Calculated properties

r²SCAN gives Y4Pt7Ge6 (#229) a computed band gap of 0.00 eV.
Experiment gives TlGdTe2 (R-3m) a density of 7.26 g/cm³ (α-NaFeO2 type, X-ray density). r²SCAN gives TlGdTe2 (R-3m) a density of 7.21 g/cm³, an energy above competing phases of -60 meV/atom and a cohesive energy of 3.90 eV/atom.
r²SCAN gives ScAl2 (#191) a net moment of 0.00 μB/atom.
r²SCAN predicts that YPt2In (Fm-3m) has a volume of 19.3 Å³/atom.
GGA-PBE predicts that CoBO3 (#167) has a volume of 8.0 Å³/atom.
As measured, Mn2O3 (Ia-3) has a volume of 10.43 Å³/atom (diffraction). r²SCAN+rVV10 gives δ-manganese(III) oxide a volume of 9.3 Å³/atom.
HSE gives LuAlSe3 (#62) a computed band gap of 2.76 eV.
PBE0 predicts that cesium platinide (#194) has a computed least direct gap of 3.21 eV and a density of 6.44 g/cm³.
r²SCAN gives LiV2F7 (#2) a net moment of 0.40 μB/atom.
r²SCAN+rVV10 predicts that LiRhTe2 (#164) has a net moment of 0.00 μB/atom.
r²SCAN predicts that La3Pr2Au4 (#193) has a shear modulus of 13 GPa and a Young's modulus of 35 GPa.
r²SCAN gives KCaAs (#187) an energy of formation of -0.77 eV/atom.
r²SCAN gives ZnReN2 (#194) a density of 10.81 g/cm³, a cohesive energy of 4.56 eV/atom and a states at Fermi level of 0.25 per eV per atom.
r²SCAN+rVV10 gives BiCdO2I (#12) a volume of 21.8 Å³/atom.
r²SCAN+U predicts that copper metavanadate (#14) has a density of 3.84 g/cm³ and an energy above competing phases of 107 meV/atom.
GGA-PBE predicts that double perovskite Ba2TmNbO6 (remark: 4f moments left out) has a net moment of 0.00 μB/atom.
r²SCAN+U predicts that NiCrF6 (#225) has a computed band gap of 0.99 eV.
r²SCAN predicts that Ca2Y2BeN4 (#139) has a computed band gap of 1.01 eV.
r²SCAN+U predicts that Mg12Mn2GeO16 (#139) has an energy of formation of -2.78 eV/atom.
r²SCAN gives Ni3HgSnS2 (R-3m) a bulk modulus of 87 GPa.
r²SCAN predicts that BaThO3 (Pm-3m) has an energy of formation of -3.53 eV/atom.
Experimentally, CuMnVO4 (Cmcm) has a volume of 11.67 Å³/atom (293 K, diffraction). r²SCAN+U predicts that CuMnVO4 (#74) has a volume of 10.6 Å³/atom.
r²SCAN gives BaPt2Ga (#194) a volume of 23.8 Å³/atom.
Experiment gives LiCaGaN2 (monoclinic) a density of 4.042 g/cm³ (173 K, calculated from X-ray cell). r²SCAN+rVV10 predicts that LiCaGaN2 (#14) has a density of 4.14 g/cm³ and a cohesive energy of 4.21 eV/atom.
r²SCAN predicts that Gd2MgGeO6 (#14) has a largest atomic moment of 6.86 μB, a magnetisation of 0.00 T and a lead of parallel spins over the best other order of -2 meV per magnetic atom.
r²SCAN gives Li2CoO3 (C2/m) a density of 4.22 g/cm³, an energy above competing phases of -19 meV/atom and a cohesive energy of 4.48 eV/atom.
r²SCAN gives ThIrSi3 (#107) a net moment of 0.00 μB/atom.
r²SCAN predicts that RbPbLu4Te4 (R-3m) has a net moment of 0.00 μB/atom.
optB86b-vdW predicts that RbSbSe (Pnma) has a density of 4.37 g/cm³ and an energy above competing phases of 119 meV/atom.
r²SCAN+U gives cryolite-type sodium hexafluorovanadate(III) (remark: the magnetic order is undecided) a net moment of 0.20 μB/atom.
r²SCAN gives Cs3AgSi5 (Imm2) a volume of 35.7 Å³/atom.
r²SCAN0 gives potassium hexafluorotantalate (#225) a computed least direct gap of 10.16 eV, a density of 2.97 g/cm³ and an energy above competing phases of 8 meV/atom.